Calculated properties

r2SCAN+SOC gives orthorhombic Cs<sub>2</sub>CdBr (Cmcm) an electronic DOS in a window of about ±0.4 eV centered on the Fermi energy of 0.410 states/eV per atom.

CHGNet 0.3.0 (machine-learned potential) gives MoTaO4 (P-421m) (remark: doubtful: it relaxed to a cell whose proportions differ from the given one's by over 8%) a bulk modulus of 175 GPa.

DFT-HSE06 predicts that MgZnP (C2/m) has a theoretical direct band gap of 1.593 eV.

DFT-PBEsol predicts that GaB2Sb3 (P3m1) has a formation energy per atom of 0.35 eV per atom.

DFT-PBEsol gives LiGaS2 (I-42d) a reciprocal of the direction-averaged inverse hole effective mass of 0.582 m0, a Voigt–Reuss–Hill shear modulus of 21.60 GPa, an E<sub>Hill</sub> of 56.19 GPa, an elastic stiffness constant C<sub>11</sub> of 66.18 GPa, an elastic stiffness constant C<sub>12</sub> of 30.61 GPa and an elastic stiffness constant C<sub>13</sub> of 41.49 GPa.

SevenNet-l3i5 (machine-learned potential) gives tetragonal Ti<sub>4</sub>MoRu<sub>3</sub> (P4/mmm) (remark: without LO-TO splitting) a top zone-centre optical mode of 319 cm^-1.

PET-OMat-S (machine-learned potential) gives hexagonal MnPd<sub>5</sub> (P-62m) (+2.25% shear strain between [1-100] and [11-20]) (remark: not the ground state) an energy relative to the unstrained structure of 1.272 meV per atom and a shear stress of 1.172 GPa.

DFT-r2SCAN gives hexagonal LiSr<sub>2</sub>CuAs<sub>2</sub> (P-6m2) a formation energy per atom of -1.07 eV per atom.

DFT-HSE06 gives tetragonal RbKSe (P4/nmm) a theoretical direct band gap of 2.735 eV.

Experiment gives unstrained ZrMo2O8 (Pmn21) a volume of 17.87 Å³/atom (diffraction). PET-MAD-S 1.6 (machine-learned potential) gives orthorhombic ZrMo<sub>2</sub>O<sub>8</sub> (-2% uniaxial strain along [001]) a volume per atom of 18.0 Å³/atom.

optPBE-vdW gives tetragonal Ba<sub>3</sub>Cr<sub>2</sub>S<sub>6</sub> (I4/mmm) an electronic DOS in a window of about ±0.4 eV centered on the Fermi energy of 0.310 states/eV per atom, a spin polarization P close to the Fermi level of 83.11 % and a maximum site-projected spin moment of 2.782 μ_B.

DFT-PBEsol predicts that MgHf2Sn (P4/mmm) has a volume per atom of 20.6 Å³/atom.